Calculated properties

## triclinic tetravanadium heptoxide in P$\bar{1}$, no. 2, at the r2SCAN+U geometry
B3LYP results
calculated band-gap energy: 1.8 eV
experimental value: band gap 0.15 eV

## anosovite-type tantalum(V) nitride
HSEsol results
remark: the highest of several in any direction
longitudinal-optical (LO) phonon frequency at the Brillouin zone center: 990 cm-1

## rocksalt europium selenide
revPBE results
a-axis lattice constant: 6.186 Å
experimental value: a = 6.195 Å

## monoclinic gold(III) chloride in P2$_1$/c, no. 14, r2SCAN+rVV10 optimized structure
diffusion Monte Carlo results
cohesive energy: 2.02 eV per atom

## C15 GdIr$_2$
r²SCAN+D4 results
net magnetic moment μ: 2.4 Bohr magnetons per atom
experimental value: saturation moment per atom 2.3 μB (MgCu2 type, 0 K)

## tetragonal Sr-122 in I4/mmm, no. 139
B3LYP results
μ$_{spin}$(Fe): 3.15 μ_B
experimental value: ordered moment 0.94 μB (for Fe)

## monoclinic Nb$_2$O$_{15}$Pb$_2$Se$_4$ in C2/c, no. 15
r²SCAN, corrected for spin-orbit coupling results
formation energy from the elements: -1.6 eV per atom

## tetragonal Mn2Sb in P4/nmm
DFT-r2SCAN results
volume: 19 Å^3/atom
experimental value: volume 18.17 Å³/atom (diffraction)